First-principles data

We ran PBE+D3(BJ) on Ti2Cl3I3 [Amm2] (+1% uniaxial strain along [100]) and found that its calculated band-gap energy is 0.00 eV.
We ran WC on Ag2Cu3InSn2 [Pm, no. 6] (strained +1.5% in shear between [001] and [010]) and found that its calculated band-gap energy is 0.00 eV.
Experimentally, unstrained HfO2 (P21/c) has a band gap of 5.9 eV. When HfO2 [Pca21] (+0.8% biaxial strain in the (010) plane) is calculated with HSE06@PBE, the calculated band-gap energy is 6.28 eV.
As measured, unstrained Ga2O3 (α, corundum, R-3c) has a band gap of 5.1 eV. When alpha-Ga2O3 [R-3c] (+2.4% biaxial strain in the (0001) plane, other dimensions held) is calculated with optB88-vdW, the calculated band-gap energy is 2.33 eV.
As measured, unstrained GaAs (F-43m) has a band gap of 1.43 eV (bulk). We ran PBEsol0 on wurtzite GaAs [P63mc] (+2.4% biaxial strain in the (0001) plane, other dimensions held) and found that its calculated band-gap energy is 1.32 eV.
When Na2SrV4O12 [P4/nbm, no. 125] is calculated with PBE, the calculated band-gap energy is 2.98 eV.
When alpha-Ga4GeO8 is calculated with PBEsol, the calculated band-gap energy is 2.25 eV.
When CdMg5Te6 [C2] (+2% uniaxial strain along [010], other dimensions held) is calculated with HSE06@PBE, the calculated band-gap energy is 0.96 eV.
When GaAlSb2 [R3m, no. 160] is calculated with HSE06@PBE, the calculated band-gap energy is 0.89 eV.
When Nb3TaC4 [R-3m, no. 166] (in the Zr3TaC4 lattice) is calculated with PBE, the calculated band-gap energy is 0.00 eV.
When HfTa3Si4 [Pmmm] (at 5 GPa) is calculated with PBEsol, the calculated band-gap energy is 0.00 eV.
When Si3C2 [Cm] (+1.6% uniaxial strain along [010]) is calculated with r2SCAN, the calculated band-gap energy is 0.00 eV.
When Sn2GeTe3 [P-3m1] (+0.8% uniaxial strain along [1-100]) is calculated with HSE06@PBE, the calculated band-gap energy is 0.34 eV.
As measured, unstrained ZrSe2 (C6 (CdI2 type), P-3m1) has an optical gap of 1.2 eV (298 K). We ran PBE+D3(BJ) on CdI2-type zirconium diselenide (in the SnSe2 lattice) and found that its calculated band-gap energy is 0.18 eV.
When TiCl4 (titanic chloride) [P2/c, no. 13] (in the HfCl4 lattice) is calculated with GW (G0W0@PBE), the calculated band-gap energy is 4.85 eV.
We ran SCAN on SnGeSe2 [P4mm, no. 99] and found that its calculated band-gap energy is 0.24 eV.
As measured, PbPS3 (P21/c) has a band gap of 2.57 eV. When PbPS3 [P21/c, no. 14] is calculated with r2SCANh, the calculated band-gap energy is 3.10 eV.
We ran LDA on SnGe3S2Se2 [Pm, no. 6] and found that its calculated band-gap energy is 0.69 eV.
When defect chalcopyrite CdAl2Te4 [I-4, no. 82] (uniaxial strain ∥ [100]: +2%) is calculated with PBE0@PBE, the calculated band-gap energy is 2.89 eV.
When WMoS3Se [P3m1] (+0.5% biaxial strain in the (0001) plane) is calculated with WC, the calculated band-gap energy is 0.69 eV.
When Al2CS [P3m1, no. 156] ((11-20) biaxial strain, ε = -0.8%) is calculated with PBEsol+D3, the calculated band-gap energy is 1.45 eV.
We ran r2SCAN+D3(BJ)-ATM on SiGe5N8 [Pm] and found that its calculated band-gap energy is 3.13 eV.
We ran PBE on FeRu [Pm-3m, no. 221] (ε_biax = +2% in the (001) plane, all other strains zero) and found that its calculated band-gap energy is 0.00 eV.
We ran PBE on a sheet of TlI (+1.5% biaxial strain in its plane) and found that its calculated band-gap energy is 2.81 eV.
When Al2PAs [R3m, no. 160] is calculated with GW (G0W0@PBE), the calculated band-gap energy is 2.05 eV.
When Cd2PbZnO4 [Amm2] (at 6 GPa) is calculated with LDA, the calculated band-gap energy is 0.00 eV.
When SnSi3 [Fmm2, no. 42] (uniaxial strain ∥ [001]: +2%) is calculated with SCAN, the calculated band-gap energy is 0.18 eV.
When WTeO6 [P4mm, no. 99] is calculated with PBE (remark: doubtful), the calculated band-gap energy is 0.42 eV.
When AgBiO2 [P4mm] is calculated with PBE (remark: doubtful: the gap is so narrow that the bands may be crossed or inverted), the calculated band-gap energy is 0.14 eV.
We ran HSE03 on an atomically thin sheet of WSe2 (tungsten diselenide) (+1% equibiaxial in-plane strain) and found that its calculated band-gap energy is 1.70 eV.
When SnO2 (rutile, P42/mnm) is measured, the band gap is 3.8 eV (powder, UV-vis-NIR diffuse reflectance). We ran r2SCAN on anatase-type stannic oxide and found that its calculated band-gap energy is 2.29 eV.
We ran HSEsol on Ge5Sn7 [P3m1, no. 156] (remark: doubtful: the step to a band edge, which was taken from another method's bands, may not hold here) and found that its calculated band-gap energy is 0.22 eV.